* B4 magnesium oxide: rigid-ion Morse (force field) atomic volume 12.1 Å³/atom [lab value: MgO (Fm-3m): volume 9.34 Å³/atom (296 K, diffraction)]
* Ag2CuAl2 [Immm]: EAM (force field) (remark: doubtful: it relaxed to a cell whose proportions differ from the given one's by over 8%) atomic volume 15.9 Å³/atom
* WCrO6 [Pm]: PET-OMAD-S+D3(BJ) (machine-learned potential) (remark: without LO-TO splitting) highest Γ-point phonon frequency 1048 1/cm
* Hf3SnO8 [Amm2], ε_biax = +2.4% in the (001) plane: PET-MAD-S 1.6+D3(BJ) (machine-learned potential) E_strain 22.57 meV atom⁻¹, average in-plane stress (σxx + σyy)/2 (tensile > 0) 13.02 GPa